Computed values

Zr2NbVN4 in P1 by HSE → volume 11 Å³ per atom
YAu in P21/m by GGA-PBEsol → volume 23 Å³ per atom [observed: YAu (Pm-3m): volume 22.54 Å³/atom (diffraction)]
boron nitride in Fmm2 by r²SCAN+rVV10 → volume 9 Å³ per atom [observed: BN (F-43m): volume 5.91 Å³/atom (diffraction)]
NiSn in P63/mmc by GGA-PBEsol → volume 17 Å³ per atom [observed: volume 18.18 Å³/atom (diffraction)]
Ga3N2P in Cmc21 by r²SCAN+D4 → volume 14 Å³ per atom
SrAs2S4 in P1 by GGA-PBEsol → volume 25 Å³ per atom
Nb4B2SnS in P-6m2 by PET-MAD-S 1.6 (machine-learned potential) → volume 15 Å³ per atom
La2Pt3PdSn2 in P3m1 by r²SCAN → volume 22 Å³ per atom
RbLiSnBr5Cl in P1 by GGA-PBEsol → volume 34 Å³ per atom
LaHBr2 in P63/mmc by vdW-DF2 → volume 28 Å³ per atom
HgZnTe2 in Pmn21 by GGA-PBEsol → volume 31 Å³ per atom
Ag2Au2As3PO8 in Pm by rev-vdW-DF2 → volume 15 Å³ per atom
Ag8Sb in I4/mmm by PET-OMat-S (machine-learned potential) → volume 19 Å³ per atom
Cu3Nb2O8 in P-1 by r²SCAN (remark: not the ground state) → volume 12 Å³ per atom
Cu3Al4 in R-3m by GGA-PBEsol → volume 14 Å³ per atom
Ta2VFe in P4/mmm by PET-OMat-S (machine-learned potential) → volume 15 Å³ per atom
ScInSe2 in R3m by r²SCAN → volume 26 Å³ per atom
Hg4Se3S in Pm by PET-OMat-S+D3(BJ) (machine-learned potential) → volume 26 Å³ per atom
Rb3Te2Se in P3 by vdW-DF2 → volume 48 Å³ per atom
NbVO4 in Pmc21 by SevenNet-l3i5 (machine-learned potential) → volume 13 Å³ per atom
Sr2CuGe2O7 in P-421m by PET-OMat-S (machine-learned potential) → volume 15 Å³ per atom
BaSrNiF6 in P3m1 by HSE → volume 14 Å³ per atom
L21 FeCo2Ga by PET-OMat-S (machine-learned potential) → volume 12 Å³ per atom [observed: volume 11.80 Å³/atom (diffraction)]
CsRbCd8P4Bi2 in C2/m by GGA-PBEsol → volume 28 Å³ per atom
Cu4MnSe4 in I-42m by r²SCAN → volume 19 Å³ per atom
calcium metatantalate in C2/m by r²SCAN+D3(BJ)-ATM → volume 14 Å³ per atom [observed: CaTa2O6 (Pnma): volume 12.41 Å³/atom (diffraction)]
Co3NiCu3 in Imm2 by EAM (force field) → volume 11 Å³ per atom
YbNiAl in P-62m by r²SCAN → volume 18 Å³ per atom
CsRbNa2S2 in P4mm by MACE-MPA-0 (machine-learned potential) → volume 30 Å³ per atom
Mn2Fe7Co in P1 by MEAM (force field) → volume 12 Å³ per atom
AgInSeTe in R3m by r²SCAN → volume 31 Å³ per atom
MgRh2 in P63/mmc by r²SCAN → volume 16 Å³ per atom